Calculations on the IrCoCdSi (110) surface (P4mm, no. 99) (4.0 Å film) with DFT-LDA yield a work function of 4.82 eV.
Calculations on Bi5Si3 (Pm-3m, no. 221) with DFT (PBEsol) yield a volume of 27.1 Å³/atom.
Calculations on a neutral O-site vacancy (site 8 of 8) in HfTi2VO8 (Pm, no. 6) (24-atom cell, from the pure elements) with DFT (PBEsol) yield a formation energy of 5.89 eV.
Calculations on the (010) surface of Al5InP3As3 (Cm) (17.9 Å film) with DFT-LDA yield an electron affinity of 4.47 eV.
Calculations on SrC2N2S2 (C2/c, no. 15) with SCAN (remark: doubtful: it includes the strain energy of another functional's geometry) yield a formation energy of -0.62 eV/atom.
With HSE06@PBE, we obtain for a sheet of CdBiO2Cl (P21/m) (1 layer) an ionization energy of 7.79 eV.
Calculations on 1T-CrTe2 with rev-vdW-DF2 yield a lattice constant a of 3.796 Å, a lattice constant c of 6.059 Å, a density of 6.748 g/cm³, a mean distance to the nearest neighbour of 2.683 Å and a mean spacing of the layers of 6.059 Å. Measurements on it find a = 3.782, c = 6.02 Å (single crystal, 120 K, single-crystal X-ray diffraction).
Calculations on a substitutional W impurity at the Nb site (site 3 of 3) in NbMo (Cmm2, no. 35) (8.33% W) with DFT (PBEsol) yield a density of states within about 0.4 eV of the Fermi level of 0.666 states/eV per atom.
Calculations on an ultrathin sheet of In3GaS4 with HSE06@PBE (remark: doubtful) yield an ionization energy of 6.93 eV.
With r2SCAN meta-GGA, we obtain for the (100) surface of Si2CGe (Pmn21) (12.4 Å film) (remark: doubtful: it includes the strain energy of another functional's geometry) a surface energy of 1.42 J/m2.
With PBE+D3(BJ), we obtain for a neutral S-on-Se antisite in a sheet of TlGaSSe (36-atom cell) (remark: doubtful) an ionization energy of 5.35 eV.
With rev-vdW-DF2, we obtain for the MnNiAl2 (110) surface (P4/mmm, no. 123) (7.8 Å film) a density of states within about 0.2 eV of the Fermi level of 0.554 states/eV per atom, a spin polarisation near the Fermi level of -18.57 % and a largest spin moment on one atom of 2.637 μB.
Calculations on a neutral O interstitial in CuMnSb (I-4m2) (24-atom cell) with HSE06 hybrid DFT yield a net spin moment of the cell of 0.035 μB and a largest spin moment on one atom of 4.233 μB.
Calculations on a thin (100)-oriented layer of Ca3Hg2 (about 8 Å thick) with DFT (PBE) yield a work function of 3.01 eV.
Calculations on MgZn2Cd2O5 (Cm, no. 8) with r2SCAN meta-GGA (remark: doubtful: it includes the strain energy of another functional's geometry) yield a formation energy of -1.70 eV/atom.
With DFT-LDA, we obtain for N substituting for Ge in GeSi3 (R-3m) (1 in 8) (remark: doubtful: it includes the strain energy of another functional's geometry) a substitution energy of 0.86 eV.